In (Im-3m) by GGA-PBEsol -> volume 25.8 Å³ per atom [experiment: In (I4/mmm): volume 26.14 Å³/atom (diffraction)]
TiMoN2 (Imm2), -2.4% biaxial strain in the (001) plane by r²SCAN -> volume 9.5 Å³ per atom
NiAs-type IrSn (P63/mmc), -0.8% biaxial strain in the (0001) plane by GGA-PBEsol -> volume 19.0 Å³ per atom [experiment: unstrained IrSn (P63/mmc): volume 19.05 Å³/atom (diffraction)]
θ-Al2Cu (I4/mcm) by PET-OMAD-S (machine-learned potential) -> volume 14.5 Å³ per atom [experiment: volume 14.96 Å³/atom (diffraction)]
3R-WS₂ by rev-vdW-DF2 -> volume 18.0 Å³ per atom [experiment: volume 17.74 Å³/atom (diffraction)]
CaF2-type CoSi₂ by AM05 -> volume 12.4 Å³ per atom [experiment: volume 12.87 Å³/atom (diffraction)]
hexagonal WC, -1.2% uniaxial strain along [0001] by MACE-MPA-0 (machine-learned potential) -> volume 10.2 Å³ per atom [experiment: unstrained WC (P-6m2): volume 10.38 Å³/atom (diffraction)]
Cr3Si-type Mo₃Al by MACE-MPA-0 (machine-learned potential) -> volume 15.3 Å³ per atom
zinc-blende BeSe by r²SCAN -> volume 17.2 Å³ per atom
c-BP by DFT-LDA -> volume 11.3 Å³ per atom [experiment: volume 11.68 Å³/atom (diffraction)]
Ni-Ru-Al compound NiRuAl₂ (Fm-3m) by GGA-PBE -> volume 12.8 Å³ per atom
rock-salt HfC (Fm-3m), +1% biaxial strain in the (110) plane by GGA-PBEsol -> volume 12.4 Å³ per atom
sphalerite (ZnS) by r²SCAN -> volume 19.6 Å³ per atom [experiment: volume 19.78 Å³/atom (diffraction)]
AgCd (Pm-3m), at 1.5 GPa by PET-OMAD-S (machine-learned potential) -> volume 17.8 Å³ per atom [experiment: AgCd (Pm-3m) at ambient pressure: volume 18.46 Å³/atom (diffraction)]
KNa3H4 (Pm-3m) by PBE+D3(BJ) -> volume 15.8 Å³ per atom
CdBeSSe (P3m1) by PET-OMat-S (machine-learned potential) -> volume 21.5 Å³ per atom
ordered RbBr₀.₂₅Cl₀.₇₅ (Pm-3m) by GGA-PBEsol -> volume 36.4 Å³ per atom
Al₃P₂N (Cmc2₁) by PET-OMat-S (machine-learned potential) -> volume 16.6 Å³ per atom
Sn3Si5 (P-43m) by PET-OMAD-S (machine-learned potential) -> volume 25.0 Å³ per atom
griceite (LiF), at 20 GPa by r2SCAN+D3(BJ) -> volume 6.8 Å³ per atom [experiment: LiF (Fm-3m) at ambient pressure: volume 8.17 Å³/atom (diffraction)]
rock-salt NaF (Fm-3m), -3% uniaxial strain along [110] by GGA-PBEsol -> volume 12.2 Å³ per atom [experiment: unstrained NaF (Fm-3m): volume 12.49 Å³/atom (341 K, diffraction)]
Mo-Ni compound Mo₃Ni (Pm-3m) by vdW-DF2 -> volume 15.5 Å³ per atom
CuAu-ordered In₀.₅Ga₀.₅P (P-4m2) by GGA-PBE -> volume 23.7 Å³ per atom
yttrium nickel antimonide (YNiSb) (F-43m), +3.6% biaxial strain in the (001) plane by GGA-PBEsol -> volume 21.7 Å³ per atom [experiment: unstrained YNiSb (F-43m): volume 20.96 Å³/atom (diffraction)]